First-principles data

Bi1 Sb1 Te1 (C2/m, no. 12), P = 1 GPa; r2SCAN+D3(BJ) (remark: without LO-TO splitting); highest optical phonon frequency at Γ: 143 cm^-1
BaGaGeF (P4/nmm); SG4; volume: 21.3 Å^3/atom
Ca2 Cu3 (P-3m1, no. 164); PET-MAD-S 1.6 (machine-learned potential); G_VRH: 19.41 GPa; VRH Young's modulus: 49.86 GPa; elastic modulus C11: 94.62 GPa; elastic modulus C12: 42.41 GPa; elastic modulus C13: 11.05 GPa; elastic modulus C33: 54.14 GPa
As2 B1 Ga1 (R3m, no. 160), under biaxial strain of -0.5% in the (10-10) plane; DFT (LDA); computed minimum direct band gap: 0.399 eV
Ga1 Ti2 (I4/mmm, no. 139); optB86b-vdW; volume: 16.0 Å^3/atom [measured: Ga1 Ti2 (P63/mmc): volume 16.15 Å³/atom (diffraction)]
Br1 F2 Rb1 (P6_3/mmc, no. 194); PBE0-1/3+SOC; volume: 27.6 Å^3/atom
N4 Si2 Sr1 Zn1 (I-4, no. 82); rMGGAC; conduction-band effective mass: 0.36 m₀
W5TiN6 (P3m1); PET-OMat-S (machine-learned potential); volume: 11.9 Å^3/atom
MgHfRhGa (F-43m); r2SCAN-L; density of states within about 0.2 eV of the Fermi energy: 0.504 states/eV per atom; average Fermi velocity: 4.781 10⁵ m/s
Ag1 Ga2 Y3 (P4/mmm, no. 123); hybrid DFT (HSE06); heat of formation: -0.56 eV atom⁻¹
Mo2 Ta2 V1 (R-3m, no. 166); DFT (r2SCAN); density of states within about 0.2 eV of the Fermi energy: 0.846 states/eV per atom
B19 TiAu, under biaxial strain of +0.5% in the (001) plane; DFT (r2SCAN) (remark: without LO-TO splitting); highest optical phonon frequency at Γ: 209 cm^-1
PtAu3 (C2/m), +1.2% biaxial strain in the (001) plane; EAM (force field); volume: 17.5 Å^3/atom
CaF2 (Fm-3m), +1% uniaxial strain along [110]; WC; volume: 13.3 Å^3/atom [measured: unstrained CaF2 (Fm-3m): volume 13.59 Å³/atom (diffraction)]
Pt2CuGa2 (P-3m1); TM (remark: doubtful: the cell isn't fully relaxed); volume: 15.6 Å^3/atom
PdAu5 (Cmmm); AM05; density of states within about 0.2 eV of the Fermi energy: 0.307 states/eV per atom